{"compound": "Hf2WSi6", "space_group": "C222", "method": "DFT (PBEsol)", "bulk modulus B0 [GPa]": 172}
{"compound": "Rb5CuSbAs", "space_group": "R3m", "method": "PET-MAD-S 1.6 (machine-learned potential)", "cell volume per atom [Å3/atom]": 36.9}
{"compound": "SnS", "space_group": "P63mc", "method": "r²SCAN+rVV10", "cell volume per atom [Å3/atom]": 26.2, "observed": "SnS (Pnma): volume = 24.31 Å³/atom (diffraction)"}
{"compound": "KMgCuSe2", "space_group": "P2/c", "method": "r2SCAN meta-GGA", "electron band mass [m₀]": 0.37}
{"compound": "PtPd", "space_group": "P-6m2", "method": "DFT (PBEsol)", "cell volume per atom [Å3/atom]": 14.8}
{"compound": "zinc-blende BeSe", "space_group": "F-43m", "method": "DD-r²SCANH", "calculated band gap Eg [eV]": 4.00, "observed": "band gap = 4.3 eV (adamantine, 300 K)"}
{"compound": "Cs2TiIBr4Cl", "space_group": "I4mm", "method": "r²SCAN+D3(BJ)-ATM", "formation enthalpy [eV per atom]": -1.92}
{"compound": "lithium niobate-type MgTiO3", "system": "-1% uniaxial strain parallel to [11-20]", "method": "HSE06+BSE", "ground-state direct-exciton binding energy [eV]": 0.900, "optical gap (lowest bright exciton) [eV]": 4.507, "refractive index n at 589 nm with electron-hole interaction": 2.296, "observed": "unstrained MgTiO3 (geikielite (hexagonal), R-3): refractive index = 2.19 (mean index)"}